Calculated properties

[AM05] Pt3In5Ga(100) surface (I-4m2, no. 119), 4.5 Å film: density of electronic states g(E) within roughly 0.2 eV on either side of the Fermi level = 0.653 states/eV per atom
[r2SCAN] NaLiAu2Ge2 (Imm2), neutral Au vacancy, 24-atom cell, from the pure elements (remark: doubtful: it includes the strain energy of another functional's geometry): defect formation energy = 1.28 eV
[PBEsol] WMo(010) surface (Imma, no. 74), 4.4 Å film: γ_surf = 3.23 J m-2
[PBE] Co2FeAl (Fm-3m), (110) surface, 4.0 Å film: net spin moment = 1.20 μ_B/atom
[PBE] GeSi3 (P3m1), (11-20) surface, 3.9 Å film, hydrogen-capped: E_surf with the bulk solid and H2 molecules as reference states = 0.171 J m-2
[PBE] NaCl-type tin monoselenide(110) surface, 8.4 Å film: conduction band minimum below the vacuum level = 3.79 eV [measured: SnSe (orthorhombic (GeS-type, Pnma)): electron affinity = 4.03 eV ((100) face, photoemission plus optical absorption)]
[r2SCAN] Mo2S3Se (P21/m), sheet, 1 layer (remark: doubtful): IP = 6.17 eV
[r²SCAN+D3(BJ)] sellaite (magnesium fluoride), (001) slab, 7.5 Å film: IP = 8.16 eV